Calculated properties

At the DFT-PBE level, As substituting for Si (As_Si) in B20 ruthenium monosilicide (on 1 of 16 sublattice sites) shows a theoretical width of the largest electronic gap close to E_F of 0.268 eV and a theoretical energy separation between the highest filled and lowest empty states of 0.000 eV. In the lab, undoped RuSi (P213) shows a band gap of 0.26 eV (electrical transport). According to HSEsol, TiGeSi2O8 (No. 71) has a theoretical width of the largest electronic gap close to E_F of 3.402 eV and a theoretical energy separation between the highest filled and lowest empty states of 3.402 eV. At the DFT-HSE06 level, a neutral Sn vacancy in rutile SnO2 (P42/mnm) (24-atom cell) (remark: doubtful) shows a theoretical width of the largest electronic gap close to E_F of 1.048 eV. In experiments on undoped SnO2 (P42/mnm), the band gap is 3.6 eV (bulk). At the PBE0@PBE level, In substituting for Ga (In_Ga) (next to 1 As and 3 P) in AlGa2P2As (No. 156) (on 1 of 8 sublattice sites) shows a theoretical width of the largest electronic gap close to E_F of 2.804 eV and a theoretical energy separation between the highest filled and lowest empty states of 2.804 eV. At the PBE+D3 level, a neutral vacancy on the Cd sublattice (V_Cd) (site 2 of 3) in ordered Cd0.75Hg0.25S (No. 156) (supercell of 32 atoms) (remark: doubtful: the moment doesn't fit the electron count, so bands are partly filled on this k-mesh) shows a theoretical width of the largest electronic gap close to E_F of 0.938 eV and a theoretical energy separation between the highest filled and lowest empty states of 0.000 eV. At the revTPSS level, a neutral vacancy on the Hg sublattice (V_Hg) in ordered Mg0.75Hg0.25S0.75Se0.25 (No. 6) (supercell of 32 atoms) shows a theoretical width of the largest electronic gap close to E_F of 1.545 eV and a theoretical energy separation between the highest filled and lowest empty states of 1.545 eV. According to HSE06@PBE, a neutral vacancy on the O sublattice (V_O) (site 1 of 2) in ordered Ga0.5Al1.5O3 (No. 146) (supercell of 40 atoms) has a theoretical width of the largest electronic gap close to E_F of 3.807 eV and a theoretical energy separation between the highest filled and lowest empty states of 3.807 eV. In the lab, Ga0.5Al1.5O3 (alloy, R-3c) shows a band gap of 7.88 eV (film, XPS energy-loss onset). According to DFT-r2SCAN, sodium lutetium sulfide (NaLuS2) (No. 166) has a theoretical width of the largest electronic gap close to E_F of 2.677 eV and a theoretical energy separation between the highest filled and lowest empty states of 2.677 eV.